formula, space group, theory, remark, result, experimental value
Hf5Co4Ru, P4/mmm, r²SCAN, -, field gradient Vzz (Ru) 0.90 ×10²¹ V/m²; field gradient's asymmetry (Ru) 0.00; quadrupole coupling size (Ru) 9.98 MHz; highest NQR line (Ru) 2.99 MHz, -
VCo2Zn, Fm-3m, r²SCAN, -, "electrons per atom (filled shells, V 3d) 4.1; band centre from the Fermi level (filled shells, V 3d) -2.48 eV; electrons per atom (filled shells, Co 3d) 7.9; band centre from the Fermi level (filled shells, Co 3d) -2.57 eV; electrons per atom (filled shells, Zn 3d) 9.9; band centre from the Fermi level (filled shells, Zn 3d) -7.49 eV", -
Ga2SnSb, I-42d, r2SCAN+rVV10, -, states at Fermi level with spin-orbit coupling 0.48 per eV per atom, -
Sr2NiRh4Sb3, P-4m2, r²SCAN, -, magnetic moment 0.11 μB per atom, -
Mg3Si2, P43212, r²SCAN, elastically unstable, elastic constant (C11) 60.0 GPa; elastic constant (C12) 66.1 GPa; elastic constant (C13) 52.5 GPa; elastic constant (C33) 91.6 GPa; elastic constant (C44) 33.3 GPa; elastic constant (C66) 12.6 GPa, -
Ti4AuSiC2, P-6m2, r²SCAN, -, "electrons per atom (filled shells, C 2p) 3.4; band centre from the Fermi level (filled shells, C 2p) -3.46 eV", -
MnFe, Imma, r²SCAN, -, width of hyperbolic range 0.00 eV; mean interband ε2 from 800 to 2500 nm 33, -
BaGa2Al4, Cmmm, r²SCAN, -, quadrupole coupling size (Ga) 20.9 MHz; highest NQR line (Ga) 10.4 MHz, -
half-Heusler ErPdSb, -, r²SCAN, -, shear modulus 49.9 GPa; Young's modulus 128 GPa; Poisson ratio 0.29; density 9.49 g/cm³; hydrostatic bulk modulus 100 GPa; universal anisotropy index 0.05, "Young's modulus 123 GPa (half-Heusler, polycrystal, spark plasma sintered, PEM)"
Na2SrHgBr6, R3, r2SCAN+rVV10, -, electron mass (in the ab plane) 0.77 m_e; electron mass (along c) 0.75 m_e, -
MnPaGe2O8, I-4m2, HSE06, -, calculated band gap 0.99 eV, -
Sr5La5CuNi4O20, P1, r2SCAN+U, -, formation energy -2.64 eV per atom, -
YZr4N4, I4/m, r²SCAN, -, unscreened plasma energy of free electrons 4.14 eV; least unscreened plasma energy over polarisations 3.73 eV; lowest plasmon 14.48 eV; plasmonic quality −ε1/ε2 at 633 nm 0.45; sunlight absorbed by an opaque piece 37 %; daylight through a 10 nm film 29 %, -
FePd3, R-3m, r²SCAN, -, log moment slope with log volume 0.29; hydrostatic bulk modulus 177 GPa, "FePd3 (atomically ordered cubic (Cu3Au type), Pm-3m): bulk modulus 183 GPa (high-pressure powder neutron diffraction)"
BaPd4Sn12, Im-3, r²SCAN, -, interband ε2 (3 eV) 13; interband ε2 (5 eV) 4.7, -
Ba6Si2Sb, Immm, r²SCAN, -, magnetic moment 0.07 μB per atom, -
CrZn2Al, P4/mmm, r²SCAN, -, colour CIELAB (L*) 77; colour CIELAB (a*) 3; colour CIELAB (b*) -8; colour CIELAB (C*) 8, -
C17H13BF4N2O3, P-1, r2SCAN+rVV10, -, nearest neighbours (C–H) 1.08 Å; nearest neighbours (C–O) 1.21 Å; nearest neighbours (C–N) 1.32 Å; nearest neighbours (C–C) 1.36 Å; nearest neighbours (B–F) 1.39 Å, -
Cs3Sr2PuO6, C2/m, r2SCAN+U, -, site moments (Pu) 2.84 μB, -
C4H8AgNO3S2, P21/c, r2SCAN+rVV10, -, "electrons per atom (filled shells, Ag 4d) 9.8; band centre from the valence band top (filled shells, Ag 4d) -2.96 eV; electrons per atom (filled shells, C 2p) 3.1; band centre from the valence band top (filled shells, C 2p) -5.90 eV; electrons per atom (filled shells, O 2p) 4.5; band centre from the valence band top (filled shells, O 2p) -3.94 eV", -
Y2MgHfO6, R3, r²SCAN, -, electron density of states mass 0.67 m_e; effective density of conduction states at 300 K 1.4e+19 per cm³; distance to the next conduction band 0.77 eV; hole mass 6.8 m_e; hole density of states mass 18 m_e; effective density of valence states at 300 K 1.9e+21 per cm³, -
Sr2AuZn3Ge4, P-4m2, r²SCAN, -, colour CIELAB (L*) 74; colour CIELAB (a*) 1; colour CIELAB (b*) -5; colour CIELAB (C*) 5, -
LaPt2Cu, R-3m, r²SCAN, -, states at the Fermi level 0.43 per eV per atom, -
MnPd6Al, P4/mmm, r²SCAN, -, shear modulus 51.1 GPa; Young's modulus 139 GPa; Poisson ratio 0.36; density 10.2 g/cm³; hydrostatic bulk modulus 171 GPa; universal anisotropy index 2.0, -